HSE run on Cd2GeSe4 [No. 121], +2.4% biaxial strain in the (001) plane, other dimensions held finished: theoretical band gap = 2.2 eV
HSE run on magnesium mercury oxide Mg5HgO6 [No. 12] finished: lowest optical phonon at the zone centre (negative if imaginary) = 110.7 cm⁻¹
TM run on SiSn [No. 187], +2% biaxial strain in the (0001) plane, other dimensions held finished: energy relative to the unstrained cell = 10.44 meV/atom, mean in-plane stress, positive in tension = 2.986 GPa
r²SCAN run on niobium gallium carbide MAX phase [No. 194], +0.75% biaxial strain in the (0001) plane finished: volume = 15 Å³/atom
GGA-PBEsol run on B3N2P [I-4m2] finished: elastic constant C33 = 567.1 GPa, elastic constant C44 = 292.1 GPa, Poisson's ratio (Hill average) = 0.147, Vickers hardness (empirical estimate) = 38.13 GPa, longitudinal speed of sound in a polycrystal = 13.54 km/s, transverse speed of sound in a polycrystal = 8.709 km/s
HSE run on potassium zirconium fluoride KZrF5 [No. 71], -1.5% biaxial strain in the (001) plane finished: theoretical band gap = 8.3 eV
HSE run on tin lead silicide Sn2PbSi [No. 156] finished: volume = 32 Å³/atom
SOGGA run on sodium lead mercury chloride Na2PbHgCl6 [No. 146] finished: mean electronic relative permittivity = 3.866, long-wavelength refractive index (mean over directions) = 1.966, birefringence (extraordinary less ordinary index) = 0.013
r²SCAN run on magnesium lutetium oxide MgLu3O [No. 221], +1% biaxial strain in the (111) plane finished: density of states within about 0.2 eV of the Fermi level = 0.492 states/eV per atom, energy relative to the unstrained cell = 2.333 meV/atom, mean in-plane stress, positive in tension = 1.805 GPa
HISS run on rock-salt indium(II) telluride, -3% uniaxial strain along [111] finished: volume = 30 Å³/atom; vs observed: unstrained InTe (Fm-3m): volume = 29.22 Å³/atom (diffraction)
PET-OMat-S (machine-learned potential) run on intermetallic CaScZn4 [No. 216] (remark: without LO-TO splitting) finished: highest zone-center phonon frequency = 214 cm-1
SevenNet-0 (machine-learned potential) run on intermetallic CuRh2Zn [No. 119] finished: volume = 14 Å³/atom